Simulation summary

With r2SCAN+U, we obtain for CuRu$_{2}$O$_{6}$ (#71) a bulk modulus K of 197 GPa.

With r²SCAN, we obtain for TlTa$_{12}$S$_{8}$ (#5) a bulk modulus K of 54 GPa.

With r²SCAN, we obtain for Ti$_{2}$W$_{3}$N$_{5}$ (#8) a bulk modulus K of 362 GPa.

Calculations on Zr$_{3}$NS$_{4}$ (#166) with r²SCAN yield a bulk modulus K of 39 GPa.

With r²SCAN, we obtain for double perovskite barium magnesium tungstate a bulk modulus K of 136 GPa. Experiment gives it a bulk modulus of 137 GPa (powder, high-pressure equation of state).

Calculations on Ca4Re7O28 (C2/c) with r²SCAN yield a bulk modulus K of 40 GPa.

Calculations on Ti$_{7}$MoN$_{8}$ (#215) with r²SCAN yield a bulk modulus K of 300 GPa.

Calculations on tungsten diboride (WB$_{2}$) (#166) with r²SCAN yield a bulk modulus K of 322 GPa. When WB2 (P63/mmc) is measured, the bulk modulus is 349 GPa (powder, ultrasonic).

Calculations on ScNbCoAl$_{3}$ (#186) with r²SCAN yield a bulk modulus K of 126 GPa.

With r²SCAN, we obtain for Ni$_{4}$In$_{2}$RhRuO$_{12}$ (#146) a bulk modulus K of 184 GPa.

Calculations on MgBe2H6 (Ibam) with r²SCAN yield a bulk modulus K of 21 GPa.

With r²SCAN, we obtain for BeGaAlGeN$_{4}$ (#7) a bulk modulus K of 205 GPa.

With r²SCAN, we obtain for Ti2Ni4Pd5Al (P4/mmm) a bulk modulus K of 199 GPa.

Calculations on Ni$_{8}$CrGe$_{7}$Te$_{8}$O$_{48}$ (#5) with r2SCAN+U yield a bulk modulus K of 156 GPa.

Calculations on Zn$_{2}$Zr$_{7}$N$_{10}$ (#12) with r²SCAN yield a bulk modulus K of 185 GPa.

Calculations on NaBaHO (#216) with r2SCAN+rVV10 yield a bulk modulus K of 26 GPa.

With r²SCAN, we obtain for Zr5ZnPb3 (P63/mcm) a bulk modulus K of 108 GPa.

Calculations on Cd$_{4}$Se$_{3}$S (#31) with r2SCAN+rVV10 yield a bulk modulus K of 56 GPa.

With r²SCAN, we obtain for HfCu$_{6}$Zn$_{2}$Al$_{2}$Si$_{2}$ (#71) a bulk modulus K of 140 GPa.

Calculations on Ba2NiPtO6 (P21/m) with r2SCAN+U yield a bulk modulus K of 82 GPa.

Calculations on Ca$_{8}$Cr$_{7}$NbO$_{32}$ (#23) with r2SCAN+U yield a bulk modulus K of 79 GPa.

With r²SCAN, we obtain for Sr$_{4}$As$_{2}$O (#139) a bulk modulus K of 51 GPa.

With r²SCAN, we obtain for vaterite LuBO3 (C2/c) a bulk modulus K of 188 GPa.

Calculations on Cs$_{2}$MgCl$_{4}$ (#139) with r2SCAN+rVV10 yield a bulk modulus K of 24 GPa.